Simulation summary

Calculations on ScAlO3 in R32 (-2% uniaxial strain along [0001]) with rigid-ion Morse (force field) yield a volume of 10 Å³ per atom. Experiment gives unstrained ScAlO3 (Pnma) a volume of 9.30 Å³/atom (293 K, diffraction).
Calculations on a two-dimensional structure of Mo$_4$STe$_7$ with GGA-PBEsol yield a density of states within about 0.2 eV of the Fermi level of 0.311 states/eV per atom.
Calculations on KScCd2F8 in Cm (on the lattice of KScZn2F8) with GGA-PBE yield a mean distance to the nearest neighbour of 2.099 Å and a mean distance from the Cd site to its 5 nearest neighbours of 2.154 Å.
With PW91, we obtain for Ag$_2$Ni$_3$Sn$_2$ in #12 a density of states within about 0.2 eV of the Fermi level of 0.607 states/eV per atom.
Calculations on a two-dimensional structure of Mo$_2$Te$_3$S (+4.8% biaxial strain in its plane) with r2SCAN+SOC yield an energy relative to the unstrained cell of 54.38 meV/atom and a mean in-plane stress, positive in tension of 4.810 N/m.
With PET-OMAD-S+D3(BJ) (machine-learned potential), we obtain for Mo$_4$S$_3$Te$_5$ in #6 (remark: without LO-TO splitting) a highest zone-center phonon frequency of 402 cm⁻¹.
Calculations on B2 TaRu in Pm-3m with GGA-PBEsol yield a volume of 15 Å³ per atom. Measurements on it find a volume of 16.19 Å³/atom (diffraction).
With PW91, we obtain for NbV2MoSe6 in R3 (remark: doubtful) a density of states within about 0.2 eV of the Fermi level of 0.669 states/eV per atom, a spin polarisation near the Fermi level of 17.18 % and a largest spin moment on one atom of 1.395 μB.
With GGA-PBEsol, we obtain for a two-dimensional structure of WMoSe$_4$ (+1.5% uniaxial strain along a shortest lattice vector) a transverse strain in the plane of -0.290 %.
Calculations on CdHgSeTe in #160 (+2% biaxial strain in the (0001) plane) with LAK (remark: doubtful: the gap is so narrow that the bands may be crossed or inverted) yield a calculated smallest direct gap of 0.022 eV.
Calculations on CaTiO$_3$ (calcium titanate) in #160 with B3LYP yield a calculated smallest direct gap of 4.826 eV. In experiments on CaTiO3 (orthorhombic perovskite, Pnma), the smallest direct gap is 3.5 eV (Gamma-Gamma, approximate).
With PET-OMat-S (machine-learned potential), we obtain for KInTe$_2$ in #140 a volume of 37 Å³ per atom. Experimentally, it has a volume of 33.78 Å³/atom (296 K, diffraction).
Calculations on NbWS$_3$Se in #156 with GFN1-xTB (tight binding) (remark: doubtful: it relaxed to a cell whose proportions differ from the given one's by over 8%) yield a density of states within about 0.2 eV of the Fermi level of 0.771 states/eV per atom, an elastic constant C11 of 152.2 GPa, an elastic constant C12 of 34.19 GPa, an elastic constant C13 of 14.17 GPa, an elastic constant C33 of 107.3 GPa and an elastic constant C44 of -0.42 GPa.
Calculations on Fe$_3$RhCo$_2$ in #51 (+1.6% uniaxial strain along [001]) with MACE-MPA-0 (machine-learned potential) yield a volume of 12 Å³ per atom.
With GGA-PBE, we obtain for Na$_2$Se (sodium selenide) in #194 (at 0.5 GPa) a lattice constant a of 4.861 Å, a lattice constant c of 6.734 Å, a density of 3.011 g/cm³ and a mean distance to the nearest neighbour of 2.962 Å. When Na2Se (Fm-3m) at ambient pressure is measured, the density is 2.62 g/cm³ (298 K).
Calculations on Ba$_2$ZrPbO$_6$ in #123 with GGA-PBEsol (remark: doubtful: it includes the strain energy of another functional's geometry) yield a formation energy of -2.6 eV per atom.
Calculations on Hf$_3$SiO$_8$ in #71 with r²SCAN yield a density of 8.551 g/cm³ and a mean distance to the nearest neighbour of 1.908 Å.
With GGA-PBE, we obtain for GeSiO$_4$ in #4 (-0.8% uniaxial strain along [001]) a calculated band gap of 4.2 eV.
With GGA-PBE, we obtain for InGaN2 in P3m1 (+2% biaxial strain in the (0001) plane, other dimensions held) (remark: without LO-TO splitting) a highest zone-center phonon frequency of 591 cm⁻¹.
With GGA-PBEsol, we obtain for CdAg in Pm-3m (on the lattice of MgAg) an elastic constant C44 of 63.59 GPa and a Poisson's ratio (Hill average) of 0.401.
With GGA-PBEsol, we obtain for Na2SO in P31m a volume of 17 Å³ per atom.
With r²SCAN, we obtain for Ni$_9$Al$_2$Ge in #123 a largest spin moment on one atom of 0.375 μB.
Calculations on SnSSe in #156 with DFT-LDA yield a volume of 23 Å³ per atom.
Calculations on Mn$_2$Pd$_3$Ag$_3$ in #107 (-1.5% uniaxial strain along [001]) with GGA-PBE yield a density of states within about 0.2 eV of the Fermi level of 0.337 states/eV per atom, a spin polarisation near the Fermi level of -7.88 %, a largest spin moment on one atom of 4.010 μB, an energy relative to the unstrained cell of 1.022 meV/atom and a uniaxial stress, positive in tension of -1.195 GPa.